[DFT-PBEsol] MgNiTi2O6 (space group R3): calculated largest eigenvalue gap in the neighborhood of the Fermi level = 1.216 eV, calculated gap between the highest occupied and lowest unoccupied levels = 1.216 eV
[r²SCAN+SOC] rhombohedral AlGa3O6 (space group #146), Zr atom occupying an Al lattice site, site fraction 1/4: calculated largest eigenvalue gap in the neighborhood of the Fermi level = 3.862 eV, calculated gap between the highest occupied and lowest unoccupied levels = 0.000 eV; vs experiment: Al0.5Ga1.5O3 (alloy, monoclinic beta, C2/m): band gap = 5.15 eV (film, XPS energy loss onset)
[DFT-PBE] rhombohedral InGaZnO4 (space group #160), Sn atom occupying a Ga lattice site, site fraction 1/4: calculated largest eigenvalue gap in the neighborhood of the Fermi level = 0.862 eV, calculated gap between the highest occupied and lowest unoccupied levels = 0.000 eV; vs experiment: undoped InGaZnO4 (R-3m): band gap = 3.5 eV (single crystal)
[DFT-r2SCAN] tetragonal Mg3Zn2O5 (space group #139), Bi atom occupying a Mg lattice site (site 1 of 2), site fraction 1/15: calculated largest eigenvalue gap in the neighborhood of the Fermi level = 2.168 eV, calculated gap between the highest occupied and lowest unoccupied levels = 0.000 eV